{"formula": "MnNiSn", "sg": "P6_3/mmc", "case": "at the lattice parameters of MnNiGe", "xc": "HSE06", "net magnetization [μB per atom]": 1.20}
{"formula": "Ti2Cu3", "sg": "I4/mmm", "case": "under biaxial strain of +1% in the (001) plane", "xc": "mBEEF", "net magnetization [μB per atom]": 0.25}
{"formula": "Mg2MnPN4", "sg": "Fmm2", "xc": "r2SCAN-L", "net magnetization [μB per atom]": 0.00}
{"formula": "Co3Cu", "sg": "P6_3/mmc", "xc": "TPSS", "net magnetization [μB per atom]": 1.29}
{"formula": "Mn2Rh5Cu", "sg": "I4/mmm", "case": "at 16 GPa", "xc": "r2SCAN-L", "remark": "not the ground state", "net magnetization [μB per atom]": 0.00}
{"formula": "FeInO4", "sg": "I4_1md", "xc": "HSE06", "net magnetization [μB per atom]": 0.00}
{"formula": "Fe5Al6", "sg": "Immm", "case": "+0.5% biaxial strain in the (010) plane", "xc": "PBEsol", "net magnetization [μB per atom]": 0.39}
{"formula": "Ru7Ge3Si", "sg": "P-6m2", "xc": "HSE06", "net magnetization [μB per atom]": 0.39}
{"formula": "In2PbFeCl6", "sg": "R-3", "case": "-1.6% uniaxial strain parallel to [11-20]", "xc": "HSE06", "net magnetization [μB per atom]": 0.40}
{"formula": "Co", "sg": "Pm-3n", "xc": "rSCAN", "net magnetization [μB per atom]": 1.83, "experiment": "Co (P63/mmc): saturation moment per atom 1.71 μB"}
{"formula": "Nb5Fe", "sg": "P4/mmm", "xc": "PBEsol", "net magnetization [μB per atom]": 0.09}
{"formula": "TiMnFe2Ir2Al2", "sg": "P-4m2", "xc": "rSCAN", "net magnetization [μB per atom]": 0.90}